Calculations on HfZrC2 [P4/mmm] with revPBE yield an electronic DOS in a window of about ±0.2 eV centered on the Fermi energy of 0.140 states/eV per atom.
Calculations on neutral Pᵢ in marcasite-type ruthenium diphosphide [Pnnm, orthorhombic] (24-site supercell) with DFT (r2SCAN) yield a largest atomic shift in the host crystal of 0.496 Å.
Calculations on monoclinic CoSb2 [P21/c] with DFT (PBEsol) yield a unit-cell parameter a of 6.438 Å, a unit-cell edge length b of 6.322 Å, a lattice parameter c of 6.478 Å, a crystal density of 8.564 g/cm^3, an avg. NN distance r_NN of 2.501 Å and a β angle of the conventional unit cell of 117.2 deg. Experiment gives CoSb2 (P21/c) a = 6.508, b = 6.388, c = 6.543 Å (powder, on the paper's own axes) and a density of 8.34 g/cm³ (300 K).
Calculations on the MnCuAs (1 0 0) surface [P4/nmm, tetragonal] (slab thickness = 7.1 Å) with DFT (PBEsol) (remark: not the ground state) yield an E_surf of 1.13 J m-2.